Calculated properties

GaInP<sub>2</sub> in P-4m2 by MS2 → atomic volume 23.1 Å³ per atom
Heusler GaNi<sub>2</sub>Zr by PBEsol → atomic volume 13.7 Å³ per atom [observed: volume 14.21 Å³/atom (diffraction)]
B20 AlPt in P2<sub>1</sub>3 by PBEsol → electron-phonon interaction constant lambda 0.164, electron mean free path at 300 K 17.69 nm
La<sub>2</sub>O<sub>2</sub>Se in P-3m1, +2.25% uniaxial strain along [0001], other dimensions held by PBEsol → average nearest-neighbor distance ⟨d<sub>NN</sub>⟩ 2.565 Å, d<sub>min</sub>(O–first shell) 2.421 Å, longest O–neighbour distance in the first coordination sphere 2.421 Å